Simulation summary

Crystal & Space group & System & experiment & Method & Remark & Result \\
\hline
Ca3Ga2O6 & I4/mmm & at 9 gigapascals & - & HSE06 & - & theoretical band gap Eg 3.64 eV \\
ordered SrS0.25Se0.75 & P4/mmm & - & - & SCAN & - & theoretical Eg (direct) 2.662 eV \\
NaIrTe2 & P-3m1 & - & - & rSCAN & - & orientationally averaged effective hole mass (harmonic average) 0.569 mₑ \\
MnPt5 & Cmmm & - & - & PBEsol & - & min. optical phonon freq. at Γ (imag. as negative) 98.58 1/cm \\
Nb3Mo2Ru & P4/mmm & - & - & HSE06 & - & mean atomic volume 16.2 Å^3/atom \\
ScBiO4 & P2/c & - & - & PBEsol & doubtful & orientationally averaged effective hole mass (harmonic average) 2.216 mₑ \\
lithium hexafluorophosphate & Fm-3m & - & LiPF6 (R-3): formation enthalpy = -2296 kJ/mol (298.15 K) & optB88-vdW & - & ΔEf -2.73 eV/atom \\
Ca2MgS3 & P-3m1 & - & - & TASK & - & theoretical Eg (direct) 4.678 eV \\
NiPt2Cu2Ga & P2/m & - & - & HSEsol & - & mean density of states in a window of roughly ±0.4 eV centred on EF 0.283 states/eV per atom; enthalpy of mixing ΔH_mix from the Cmmm end members Ni3Cu2Ga and Pt3Cu2Ga -25.52 meV per atom \\
SrCaSi & P42/mmc & - & - & r2SCAN & - & min. optical phonon freq. at Γ (imag. as negative) 55.83 1/cm \\
W2GeC & P63/mmc & - & - & PBEsol & - & mean atomic volume 13.1 Å^3/atom \\
Au4SnSiS6 & Cm & - & - & optB86b-vdW & doubtful: it relaxed to a cell whose proportions differ from the given one's by over 8% & theoretical band gap Eg 0.79 eV \\